Simulation summary

[LAK] Ta₂Ru₃Co₃ (Pmmm): V/N = 13.7 Å3/atom
[MACE-MPA-0 (machine-learned potential)] CaZrFe₄ (F4̄3m): V/N = 15.4 Å3/atom
[MACE-MPA-0 (machine-learned potential)] HfZrSiGeO₈ (I4̄m2): V/N = 11.6 Å3/atom
[PET-OMat-S (machine-learned potential)] cubic perovskite CsCdF₃ (Pm3̄m), +2% biaxial strain in the (111) plane: V/N = 19.4 Å3/atom
[PET-MAD-S 1.6 (machine-learned potential)] InBeN (Cmce): V/N = 13.7 Å3/atom
[CHGNet 0.3.0 (machine-learned potential)] Ag₂TaNbO₆ (R3): V/N = 12.7 Å3/atom
[PBE] Ba₂YCu₃O₈ (P4/mmm), -3% biaxial strain in the (001) plane: V/N = 12.3 Å3/atom
[PBE+U] TlCuNiO2 (Pnma): V/N = 16.1 Å3/atom
[LDA] IrSn2 (Fm-3m), at 3 GPa: V/N = 20.5 Å3/atom; vs observed: IrSn2 (Fm-3m) at ambient pressure: volume = 21.22 Å³/atom (diffraction)
[LDA] Ti (Im3̄m): V/N = 15.8 Å3/atom; vs observed: volume = 17.68 Å³/atom (298 K, diffraction)
[PBE] RbCs₄F₃Br₂ (P4/mmm): V/N = 30.9 Å3/atom
[MACE-MPA-0 (machine-learned potential)] Li₂TaNbO₆ (P4/mmm): V/N = 12.6 Å3/atom